When cubic TiAl3 [Pm-3m] (at 12 GPa) is calculated with DFT-HSE06, the calculated band gap is 0.00 eV. As measured, TiAl3 (phase not stated) at ambient pressure has a band gap of 0 eV (metallic, no gap).

We ran DFT-r2SCAN on monoclinic MgCd3Te3Se [Pm] and found that its harmonic mean of the directional hole effective masses is 0.345 m_e and its highest Γ-point phonon frequency of the simulation cell is 259.9 1/cm.

We ran DFT-HSE06 on YZnSn2 [P4/nmm] (+0.5% biaxial strain in the (001) plane) and found that its V/N is 23.4 Å^3/atom.

We ran PET-OMat-S (machine-learned potential) on GaAl7N8 [Cmmm] (+2% biaxial strain in the (001) plane) and found that its directionally averaged lattice thermal conductivity κL at room temperature is 16.30 W/m·K and its average lattice thermal conductivity of the isotopically pure crystal at room temperature is 16.34 W/m·K.

When monoclinic Ag2In2Zr2Te3Se3 [Pm] is calculated with DFT-r2SCAN, the me* is 0.75 m_e.

We ran PET-OMat-S (machine-learned potential) on tetragonal Be2CuGaTe4 [I-42m] and found that its bulk modulus B is 52 GPa.

When monoclinic InAl3N2As2 [Cm] is calculated with MACE-MPA-0 (machine-learned potential) (remark: doubtful: it relaxed to a cell whose proportions differ from the given one's by over 8%), the lowest zone-center optical phonon frequency (negative if imaginary) is 31.97 1/cm.

When rhombohedral SrAl2SnO6 [R-3] is calculated with DFT-PBEsol, the ΔEf is -2.66 eV/atom.

We ran DFT-PBEsol on CsGeF3 [R3c] and found that its V/N is 21.3 Å^3/atom.

We ran DFT-PBEsol on trigonal MgCd3Zn2S6 [P3m1] and found that its ΔEf is -0.81 eV/atom.

We ran DFT-r2SCAN on HfZr5C3N3 [P3m1] and found that its 300 K lattice-scattering resistivity in the basal plane is 36.08 μΩ cm, its phonon contribution to the c-axis resistivity at room temperature is 32.13 μΩ cm, its electron-phonon coupling strength λ is 0.383 and its electronic MFP λe (T = 300 K) is 7.369 nm.

We ran DFT-PBEsol on rutile-type ZrO2 (at 4 GPa) and found that its calculated band gap is 3.65 eV. In the lab, ZrO2 (P21/c) at ambient pressure shows a band gap of 5.5 eV.